NaI (space group Fm-3m) by DFT (PBEsol) (remark: without LO-TO splitting) → highest Γ-point phonon frequency 121 cm-1 [measured: NaI (Fm-3m): highest zone-centre phonon 115 cm⁻¹ (film, far-infrared transmission)]
B2 AuMg, -1.6% uniaxial strain along [001] by DFT (PBEsol) (remark: without LO-TO splitting) → highest Γ-point phonon frequency 206 cm-1
AgAl3 (space group R-3m) by PET-OMAD-S (machine-learned potential) (remark: without LO-TO splitting) → highest Γ-point phonon frequency 326 cm-1
delta′-NbN (space group P63/mmc) by DFT (PBEsol) (remark: without LO-TO splitting) → highest Γ-point phonon frequency 661 cm-1
delafossite InAgO2 by DFT (PBEsol) (remark: without LO-TO splitting) → highest Γ-point phonon frequency 601 cm-1 [measured: highest zone-centre phonon 614 cm⁻¹ (3-layer polytype, powder, Raman)]
Ga2PAs (space group P3m1) by DFT (PBEsol) (remark: without LO-TO splitting) → highest Γ-point phonon frequency 350 cm-1
Al3CuPt (space group P3m1) by PET-OMat-S (machine-learned potential) (remark: without LO-TO splitting) → highest Γ-point phonon frequency 352 cm-1
rock-salt PbTe (space group Fm-3m), +2.25% biaxial strain in the (001) plane by DFT (PBEsol) (remark: without LO-TO splitting) → highest Γ-point phonon frequency 46 cm-1 [measured: unstrained PbTe (rocksalt, Fm-3m): highest zone-centre phonon 31.46 cm⁻¹ (296 K, inelastic neutron scattering)]
RuZr2C (space group P6_3/mmc) by MACE-MPA-0 (machine-learned potential) (remark: without LO-TO splitting) → highest Γ-point phonon frequency 484 cm-1
fluorite-type SrCl2 by PET-OMAD-S (machine-learned potential) (remark: without LO-TO splitting) → highest Γ-point phonon frequency 178 cm-1
D022 Al3Ti, +1.6% uniaxial strain along [001], other dimensions held by DFT (r2SCAN) (remark: without LO-TO splitting) → highest Γ-point phonon frequency 359 cm-1
L12 SnPt3, at 12 GPa by PET-OMAD-S (machine-learned potential) (remark: without LO-TO splitting) → highest Γ-point phonon frequency 199 cm-1